{"compound": "Nb3Rh", "space_group": "Pm-3n", "method": "DFT-PBEsol", "Poisson's ratio (Hill)": 0.315, "polycrystalline longitudinal sound velocity [km/s]": 6.008, "polycrystalline transverse sound velocity [km/s]": 3.121, "Θ_D (elastic) [K]": 407.4}
{"compound": "monoclinic gallium(III) sulfide", "space_group": "Cc", "system": "Na substituting for Ga (site 1 of 2), 6.25% Na", "method": "DFT-HSE06", "computed largest spacing between adjacent energy levels near the Fermi level [eV]": 1.986, "computed E_LUMO − E_HOMO [eV]": 1.986, "expt.": "undoped Ga2S3 (Cc): band gap 3.2 eV"}
{"compound": "InGaAl4Sb6", "space_group": "Pm", "method": "DFT-r2SCAN", "a [angstrom]": 7.636, "b-axis lattice constant [angstrom]": 4.403, "unit-cell parameter c [angstrom]": 10.79}
{"compound": "SnSi4C", "space_group": "Imm2", "method": "PET-MAD-S 1.6 (machine-learned potential)", "Θ_D (elastic) [K]": 499.5}
{"compound": "WPd3", "space_group": "Pmmn", "system": "(100) face, 9.0 Å film", "method": "DFT-r2SCAN", "electron work function [eV]": 5.08}
{"compound": "Cd4HgZnS6", "space_group": "P3m1", "system": "neutral Cd-site vacancy (site 4 of 4), 36-atom cell, from the pure elements", "method": "PBEsol+D3", "remark": "doubtful: it includes the strain energy of another functional's geometry", "formation energy E_f [eV]": 4.30}
{"compound": "cubic La2O3", "space_group": "Ia-3", "system": "W substituting for La (site 1 of 2), 1 in 16", "method": "DFT-PBEsol", "total spin moment per cell [μB]": 2.926}
{"compound": "Cu2SiTe3", "space_group": "Imm2", "method": "DFT-PBEsol", "electronic density of states near the Fermi level (within about 0.2 eV) [states/eV per atom]": 0.131}
{"compound": "CsVMo2O8", "space_group": "P-3", "system": "Nb substituting for Mo, 1 in 6", "method": "r²SCAN0", "remark": "doubtful", "computed largest spacing between adjacent energy levels near the Fermi level [eV]": 2.062}
{"compound": "ScHf2NiCu2Al3", "space_group": "Amm2", "method": "DFT-r2SCAN", "average volume per atom [Å^3/atom]": 16.0}
{"compound": "SrPb2O2BrCl", "space_group": "P-1", "method": "B1WC", "remark": "doubtful: it includes the strain energy of another functional's geometry", "mixing energy relative to SrPb2O2Cl2 and SrPb2O2Br2 in the C2/m structure [meV/atom]": 1.273}
{"compound": "LaIrSiN", "space_group": "P4/nmm", "system": "O substituting for N, 1 in 8", "method": "DFT-HSE06", "energy of substitution [eV]": -2.66}
{"compound": "La3ScZn4", "space_group": "P4/mmm", "method": "DFT-PBEsol", "K_0 [GPa]": 57}
{"compound": "Hf3Ir2RhAl3", "space_group": "P-62m", "system": "(10-10) face, 18.6 Å film", "method": "DFT-r2SCAN", "electron work function [eV]": 4.19}
{"compound": "Fr4AuBr3", "space_group": "Cmmm", "system": "Cu substituting for Au, 1 in 4", "method": "DFT-r2SCAN", "computed largest spacing between adjacent energy levels near the Fermi level [eV]": 2.580, "computed E_LUMO − E_HOMO [eV]": 2.580}
{"compound": "TiCoAl", "space_group": "Cmcm", "system": "(100) surface, 7.7 Å film", "method": "DFT (LDA)", "electron work function [eV]": 3.81}
{"compound": "Ti2TaNbN4", "space_group": "I4/mmm", "system": "(100) surface, 10.8 Å film", "method": "r²SCAN+SOC", "electron work function [eV]": 2.90}
{"compound": "Na6OTe2", "space_group": "P-3m1", "method": "DFT-PBEsol", "lowest optical-branch frequency at the BZ center (negative for an imaginary mode) [cm-1]": 40.69}
{"compound": "CdSnCl6", "space_group": "R-3", "system": "(11-20) surface, 9.4 Å film", "method": "DFT-PBEsol", "specific surface energy [J/m2]": 0.22}
{"compound": "ordered AlAs0.5Sb0.5", "space_group": "Pm", "system": "neutral Al-site vacancy (site 3 of 6), 24-atom cell, from the pure elements", "method": "PET-OMAD-S (machine-learned potential)", "formation energy E_f [eV]": 2.33}
{"compound": "Sr2Cu", "space_group": "I4/mmm", "method": "PET-OMAD-S (machine-learned potential)", "lowest optical-branch frequency at the BZ center (negative for an imaginary mode) [cm-1]": 59.23}
{"compound": "ε-InSe", "space_group": "P-6m2", "method": "r²SCAN+D3(BJ)", "a [angstrom]": 4.023, "unit-cell parameter c [angstrom]": 16.88, "density [g/cm^3]": 5.441, "average nearest-neighbour interatomic distance [angstrom]": 2.645, "average interlayer spacing [angstrom]": 8.439, "expt.": "a = 4.005, c = 16.64 Å (X-ray diffraction); InSe (phase not stated): density 5.55 g/cm³"}
{"compound": "wolframite InTaO4", "space_group": "P2/c", "system": "Ir substituting for Ta, 1 in 4", "method": "DFT-PBEsol", "total spin moment per cell [μB]": 2, "highest spin magnetic moment among all atomic sites [μB]": 0.850}
{"compound": "BaBi2Al2O7", "space_group": "R32", "system": "As substituting for Bi, 1 in 8", "method": "DFT-PBEsol", "computed largest spacing between adjacent energy levels near the Fermi level [eV]": 3.229, "computed E_LUMO − E_HOMO [eV]": 3.229}